formula  space group  case  experiment  functional  remark  result
NZr₂  P3̄m1  -  -  HSE12s  -  min. optical phonon freq. at Γ (imag. as negative) 161.1 1/cm
MgPtSn  F-43m  -  -  DFT-LDA  without LO-TO splitting  maximum zone-center phonon frequency (no LO-TO splitting) 247 1/cm
Eu₄OSb₂  I4/mmm  -  -  DFT (PBEsol)  without LO-TO splitting  maximum zone-center phonon frequency (no LO-TO splitting) 317 1/cm
GePt₂SiTi₂  R3m  -  -  r2SCAN meta-GGA  -  calculated lowest direct band-gap energy E_dir 1.445 eV
CaRh2Zn2B  P4/mmm  -  -  DFT-LDA  -  DOS within ~0.2 eV of E_F 0.376 states/eV per atom
CuAu-ordered copper aluminum selenide  P4̄m2  -0.8% uniaxial strain along [110]  unstrained CuAlSe2 (I-42d): volume 21.54 Å³/atom (diffraction)  vdW-DF-cx  -  average volume per atom 21.3 Å³/atom
Cu₂InSn₃  P6̄m2  -  -  PET-OMat-S (machine-learned potential)  -  formation energy from the elements 0.13 eV atom⁻¹
AlSbSiS  P3m1  -  -  GAM  doubtful  effective mass of electrons 0.28 m0
AsIn₄PSb₂  R3m  -  -  r2SCAN meta-GGA  without LO-TO splitting  maximum zone-center phonon frequency (no LO-TO splitting) 299 1/cm
silicon(IV) fluoride (SiF₄)  I4̄3m  -  volume 15.83 Å³/atom (diffraction)  HSE06+D3  doubtful: two programs disagree under rVV10  average volume per atom 16.0 Å³/atom
PtV  Pm3̄m  -  -  HSE06 hybrid DFT  -  formation energy from the elements -0.58 eV atom⁻¹
In4Ga3N3As4  R3m  -  -  DFT (PBEsol)  without LO-TO splitting  maximum zone-center phonon frequency (no LO-TO splitting) 590 1/cm
BaCaBiF  P4/nmm  -  -  AK13  -  average ε_∞ 6.112; long-wavelength refractive index n_∞ averaged over polarisation directions 2.472
gadolinium nickel borocarbide (GdNi₂B₂C)  I4/mmm  -  -  PBEsol+DMFT  -  largest long-lived d-shell local moment in the paramagnetic state 0.059 μ_B; largest instantaneous d-shell magnetic moment 1.040 μ_B; quasiparticle mass enhancement 1.163
LaNaO₆Sn₂  R3  -  -  DFT (PBEsol)  -  average volume per atom 12.8 Å³/atom
AuGeSb  P2₁3  on the lattice of AuSnSb  -  BLYP  -  calculated band gap 0.00 eV